Simulation summary

Compound	Space group	lab value	Theory	Remark	Formation energy per atom [eV atom⁻¹]
Pd2Ga	Pnma	formation enthalpy -0.6675 eV/atom (powder, direct synthesis calorimetry)	OFR2	-	-0.63
KSbSe2	P-1	-	LDA	-	-0.68
alpha-Al2O3	R-3c	formation enthalpy -1675 kJ/mol (corundum)	r²SCAN+D4	-	-3.36
Na2W2O7	Cmce	formation enthalpy -574.8 kcal/mol (298 K)	PBE	-	-2.19
Cu2MnIn	Fm-3m	-	HSE06	-	-0.12
almandine garnet Fe3Al2Si3O12	-	formation enthalpy -5263.6 kJ/mol (almandine, 298.15 K)	r²SCAN+D4	-	-2.62
ZnWO4	P2/c	formation enthalpy -293 kcal/mol, or -2.12 eV/atom (298 K)	PET-OMATPES (a learned potential that was trained on r²SCAN), at its own relaxed structure and not DFT's	-	-2.10
K2FeGe3Se8	P21	-	RPBE	it relaxed far from the starting structure	-0.54
tetragonal Mo5Si3	-	formation enthalpy -74 kcal/mol (298 K)	vdW-DF3-opt2	-	-0.38
spinel MnFe2O4	Fd-3m	formation enthalpy -292.8 kcal/mol, or -1.814 eV/atom (spinel, 298 K, galvanic cell EMF)	r²SCAN+D3	D3 may have made this false	-1.81
Rb3Ti3O(PO4)3(P2O7)	Pca21	-	PBE	-	-2.53
orthorhombic GeS	Pnma	formation enthalpy -69 kJ/mol, or -0.358 eV/atom (orthorhombic)	optB86b-vdW	-	-0.34
Cs2Ba3(P2O7)2	P212121	-	PBE	-	-2.63
Cr2N	P-31m	formation enthalpy -25.2 kcal/mol (298 K)	BLYP	-	-0.32
Mg2Cu	Fddd	formation enthalpy -28.8 kJ/mol (298 K)	PBE	-	-0.11
BaHgS2	Pmc21	-	PBEsol	-	-1.22
CsSmGeSe4	P212121	-	AM05	-	-1.16
ErPt2	Fd-3m	formation enthalpy -323.3 kJ/mol (powder, direct synthesis calorimetry)	r²SCAN+D3	-	-1.20
tetragonal Pt2Si	-	formation enthalpy -213 kJ/mol (298 K)	MACE-MPA-0 (a learned potential that was trained on PBE), at its own relaxed structure and not DFT's	in space group Fm-3m	-0.73
RbFeMo2O8	P-3m1	-	vdW-DF2	-	-2.20
ZnBr2	I41/acd	formation enthalpy -330 kJ/mol (tetragonal)	revTPSS	it relaxed far from the starting structure	-0.87
hexagonal HoMnO3	P63cm	-	vdW-DF-cx	-	-2.81
SbAs	R3m	-	HSE06	-	0.02
Ca3Cr2Si3O12	Ia-3d	formation enthalpy -6034.6 kJ/mol (uvarovite, 298 K)	revTPSS	-	-2.83
AlVTe2O8	P21/c	-	PBE	-	-1.80
2MC-Sb5O7I	-	-	r²SCAN+rVV10, corrected for spin-orbit coupling	-	-1.33
AlOCl	Pmmn	formation enthalpy -794.8 kJ/mol (powder, 298 K, solution calorimetry)	PBEsol	-	-2.44
zero-dimensional perovskite Cs4PbBr6	R-3c	-	RPBE	-	-1.60
BiCuOSe	P4/nmm	-	r²SCAN+rVV10, corrected for spin-orbit coupling	-	-0.66
hexagonal MnPtGa	P63/mmc	-	r²SCAN+rVV10	-	-0.66
ZrSi2	Cmcm	formation enthalpy -159 kJ/mol, or -0.551 eV/atom (298 K)	B3LYP	-	-0.47
ThOS	P4/nmm	-	rVV10	-	-3.22